DFT results

rhombohedral Ti₃Nb₃Bi₂ (space group R32) / DFT (PBEsol) / cell length a: 7.502 Å / length of lattice vector c: 9.029 Å / D_calc: 9.511 g/cm³ / average nearest-neighbor distance ⟨d_NN⟩: 2.709 Å / min. internuclear distance: 2.638 Å
MoTe2 (space group P21/m) / PBE+D3(BJ) / cell length a: 6.335 Å / length of lattice vector b: 3.470 Å / length of lattice vector c: 13.27 Å / D_calc: 8.017 g/cm³ / average nearest-neighbor distance ⟨d_NN⟩: 2.729 Å / β (conventional cell): 93.99 deg; vs experiment: a = 6.328, b = 3.475, c = 13.861 Å (1T' monoclinic, single crystal, synchrotron XRD, on the paper's own axes), density = 7.67 g/cm³ (β, monoclinic)